Relaxed structures from a DFT study of 3C-SiC (F-43m) with O on 6.25% of the Si sites (3.0×10²¹ cm⁻³); periodic array of neutral dopants, at the undoped r2SCAN lattice

They can include metastable forms, forms that only their symmetry keeps from distorting, and reference structures, such as a clean host or a free molecule. Many lattices were held, and may come from another functional.

A doped cell (Si15C16O, net moment 2 μB), relaxed in r2SCAN on the undoped crystal's lattice:
{"group": "Fmm2", "cell": {"a": 12.323, "b": 12.323, "c": 8.713}, "sites": [["C", "8c", 0, 0.1254, 0.3795], ["C", "8c", 0, 0.141, 0.8553], ["C", "8d", 0.1132, 0, 0.1338], ["C", "8d", 0.1294, 0, 0.6239], ["C", "16e", 0.1259, 0.2482, 0.1236], ["C", "16e", 0.2492, 0.1248, 0.8744], ["O", "4a", 0, 0, 0.0545], ["Si", "4a", 0, 0, 0.5013], ["Si", "8b", 0.25, 0.25, 0.499], ["Si", "8c", 0, 0.2488, 0.0013], ["Si", "8d", 0.2426, 0, 0.9983], ["Si", "16e", 0.1235, 0.1265, 0.254], ["Si", "16e", 0.1264, 0.1254, 0.7469]]}

A doped cell (Si15C16O), relaxed in r2SCAN on the undoped crystal's lattice:
{"group": "R3m", "cell": {"a": 12.323, "c": 7.546}, "sites": [["C", "3a", 0, 0, 0.7558], ["C", "9b", 0.083, 0.1661, 0.4181], ["C", "9b", 0.1669, 0.3339, 0.0833], ["C", "9b", 0.18, 0.09, 0.0878], ["C", "18c", 0.0834, 0.4163, 0.4164], ["O", "3a", 0, 0, 0.9547], ["Si", "9b", 0.0002, 0.5001, 0.0002], ["Si", "9b", 0.084, 0.1681, 0.6683], ["Si", "9b", 0.1647, 0.0823, 0.3332], ["Si", "18c", 0.0012, 0.2509, 0.9986]]}

A doped cell (Si15C16O), relaxed in r2SCAN on the undoped crystal's lattice:
{"group": "I-43m", "cell": {"a": 8.713}, "sites": [["C", "8c", 0.1289, 0.1289, 0.1289], ["C", "24g", 0.1244, 0.3744, 0.3744], ["O", "2a", 0, 0, 0], ["Si", "6b", 0, 0, 0.5], ["Si", "24g", 0.0024, 0.2493, 0.7507]]}
